## Cd3HgS3Se (R3m, No. 160)
DFT (LDA) results
cell volume per atom: 25 Å3/atom

## CuPtTiMg (F-43m, No. 216)
DFT-r2SCAN results
cell volume per atom: 15 Å3/atom

## AlRhRu4 (P-6m2, No. 187)
PET-MAD-S 1.6 (machine-learned potential) results
cell volume per atom: 14 Å3/atom

## KLuSe2 (P-3m1)
r2SCAN+D3(BJ) results
cell volume per atom: 28 Å3/atom

## NbMoN (P4/nmm), +2% biaxial strain in the (001) plane
DFT-HSE06 results
cell volume per atom: 13 Å3/atom

## GeSb2S2Te2 (R3m, No. 160)
vdW-DF3-opt1 results
cell volume per atom: 26 Å3/atom

## InNi2CuSb (P3m1, No. 156)
PET-OMat-S (machine-learned potential) results
cell volume per atom: 16 Å3/atom

## Au5Sr (F-43m, No. 216)
DFT-r2SCAN results
cell volume per atom: 21 Å3/atom
observed: Au5Sr (P6/mmm): volume 21.10 Å³/atom (diffraction)

## SnTiMoS5Se (Cm)
rVV10 results
cell volume per atom: 21 Å3/atom

## ZnCdCaS3 (Cm, No. 8)
PET-OMAD-S (machine-learned potential) results
cell volume per atom: 24 Å3/atom

## BP (R-3m)
MS2 results
cell volume per atom: 12 Å3/atom
observed: BP (F-43m): volume 11.68 Å³/atom (diffraction)

## chalcopyrite BeGeP2
DFT-PBEsol results
cell volume per atom: 17 Å3/atom

## S (elemental sulfur) (C2/m, No. 12)
r2SCAN+D4 results
cell volume per atom: 24 Å3/atom
observed: S (Fddd): volume 25.32 Å³/atom (diffraction)

## NaGeO6I (P312, No. 149), -2% (0001) biaxial strain
DFT-r2SCAN results
cell volume per atom: 12 Å3/atom

## CdSiBi2 (I-42d, No. 122)
r2SCAN+SOC results
cell volume per atom: 34 Å3/atom

## Li2InGaSe4 (I-4), +3% uniaxial strain along [001]
r2SCAN+D3(BJ) results
cell volume per atom: 24 Å3/atom

## AuLuO2 (P63/mmc, No. 194)
DFT-HSE06 results
cell volume per atom: 16 Å3/atom

## Sr2CuO3 (distrontium copper trioxide) (Immm, No. 71), +1.2% (001) biaxial strain
HSE12 results
cell volume per atom: 15 Å3/atom
observed: unstrained Sr2CuO3 (Immm): volume 14.54 Å³/atom (diffraction)

## SnSb2Te4 (R-3m, No. 166), -0.5% [1-100] uniaxial strain
rVV10 results
cell volume per atom: 34 Å3/atom
observed: unstrained SnSb2Te4 (R-3m): volume 31.94 Å³/atom (diffraction)

## InSc4SiC2 (P-6m2, No. 187)
SevenNet-l3i5 (machine-learned potential) results
cell volume per atom: 17 Å3/atom

## HgLiRbTe2 (Cmme, No. 67)
DFT-r2SCAN results
cell volume per atom: 35 Å3/atom

## InEr2La (P4/mmm, No. 123)
MACE-MPA-0 (machine-learned potential) results
cell volume per atom: 30 Å3/atom

## Li2MgZnBi2 (P-4m2)
DFT-PBEsol results
cell volume per atom: 24 Å3/atom

## Co2PtNiAlSi (I212121)
DFT-PBEsol results
cell volume per atom: 13 Å3/atom